Computed values

formula  space group  system  experimental value  method  remark  result
titanium nitride  -  (100) slab  -  r2SCAN  on (100), N next to Ti, H to N and Ti  r²SCAN barrier height ΔE‡ for dissociating adsorbed NH3 0.97 eV; r²SCAN barrier height Eb for dissociative chemisorption of gaseous NH3 0.29 eV; ETS(NH3 dissociation, r²SCAN) 0.286 eV
Hf5TaGe4  P4/m  (211) slab  -  r2SCAN  -  E_surf 1.95 J/m²
Y4Mg3Co2  P2/m  (001) surface  -  r2SCAN+rVV10  -  E_surf 1.01 J/m²
LiTaPd6  P4/mmm  -  -  r2SCAN  -  modulus of elasticity in shear 66 GPa; Young's modulus 173 GPa
strontium bromide iodide  Pnma  -  -  r2SCAN+rVV10  -  heat of formation -2.15 eV atom⁻¹
Mg2HgCdS4  I-42m  -  -  PBEsol  -  average volume per atom 23.7 Å3/atom
Ba6Si2O  P2_1/c  -  -  evGW0 from r2SCAN  -  minimum direct band gap (evGW0) 0.27 eV
PbTiO3  R-3  -  PbTiO3 (P4mm): formation enthalpy = -1194 kJ/mol, or -2.476 eV/atom (298 K, Kubaschewski's thermochemical tables)  r2SCAN+U+rVV10  -  heat of formation -2.52 eV atom⁻¹
CaMn3V4O12  Im-3  -  -  r2SCAN  -  magnetization M 0.95 μB per atom
Bi4GeSe7  P-3m1  -  -  G0W0@r2SCAN  -  computed QP gap at the G0W0 level 0.91 eV
CuPt-ordered GaAlAs2  -  (11-20) slab  -  r2SCAN+rVV10  -  E_surf 0.92 J/m²
Y8Si11  P-6m2  (21-30) slab  -  r2SCAN  -  E_surf 0.64 J/m²
Li3MnO3  P4_2/mnm  -  -  r2SCAN  -  theoretical density 2.98 g/cm3; formation energy ΔEcp relative to the most competing phases 20 meV atom⁻¹; cohesive energy 4.44 eV atom⁻¹
Y4PtSe3  Cmcm  (010) slab  -  r2SCAN+rVV10  -  work function Φ 2.84 eV
Ag2ZnSiTe4  I-42m  -  -  DD-r2SCANH with spin-orbit coupling  -  bandgap difference (lowest direct − fundamental, DD-r2SCANH) 0.00 eV
ErPt5  P6/mmm  -  -  r2SCAN  -  heat of formation -0.73 eV atom⁻¹
orthorhombic ruthenium diboride  -  -  volume = 8.97 Å³/atom (diffraction)  r2SCAN  -  average volume per atom 9.0 Å3/atom
copper thiophosphate  Pmn2_1  -  -  r2SCAN  -  magnetization M 0.00 μB per atom
lithium vanadyl silicate  P4/nmm  -  -  HSE06  the magnetic order is undecided  magnetization M 0.00 μB per atom
Sr2ZnAsN  P4/mmm  -  -  r2SCAN+rVV10  -  heat of formation -0.87 eV atom⁻¹
ZrNiAl  P-62m  -  -  r2SCAN+rVV10  -  average volume per atom 15.7 Å3/atom
BaTiN2  Cmce  -  -  HSE06  -  computed electronic band gap 2.26 eV
CdSnSbP  Cc  -  -  derived from HSE06, and from the study of doping limits (r2SCAN+rVV10, against HSE06's band edges)  -  Fermi energy range ΔEF between the two doping limits 0.95 eV
K6Na3AlSb4  P6_3/mmc  -  volume = 33.66 Å³/atom (diffraction)  r2SCAN+rVV10  -  average volume per atom 33.1 Å3/atom
Cd2ZnTe2Se  Cmc2_1  interstitial nickel  -  r2SCAN+rVV10  -  interstitial nickel binding energy -1.77 eV; relaxation volume Ω_rel of an interstitial nickel atom 4.6 Å^3; change in total magnetization of the cell upon insertion of one Ni atom 0.00 μB
LaSb3O9  Cmcm  -  LaSb3O9 (P21/m): volume = 13.25 Å³/atom (293 K, diffraction)  r2SCAN+rVV10  -  average volume per atom 13.1 Å3/atom
Mn2NbS6  C2/m  neutral niobium vacancy  -  r2SCAN  -  net magnetic moment of the vacancy supercell relative to the pristine supercell 1.44 μB
Gd2TeO6  P2_12_12_1  -  -  r2SCAN  -  modulus of elasticity in shear 62 GPa; Young's modulus 162 GPa
NbRu2Be  Fm-3m  (110) slab  -  r2SCAN  -  work function Φ 4.54 eV
Ta4SiC2  Cmcm  Cd at infinite dilution  -  r2SCAN  -  solution energy of Cd 1.97 eV; enthalpy of solution of Cd at saturation 1.97 eV; ΔV per Cd atom 6.9 Å^3
Co24Pt5  I-43m  -  -  r2SCAN  -  maximum magnetic moment on an individual atom 2.02 μB; magnetization 1.61 T; magnitude of the spin polarisation P at the Fermi energy 71 %; energy change from FM to the most stable non-FM ordering 191 meV per magnetic atom
BaPdGa  Pnma  (101) surface  -  r2SCAN  -  ΔE_CH3* (r2SCAN) 0.31 eV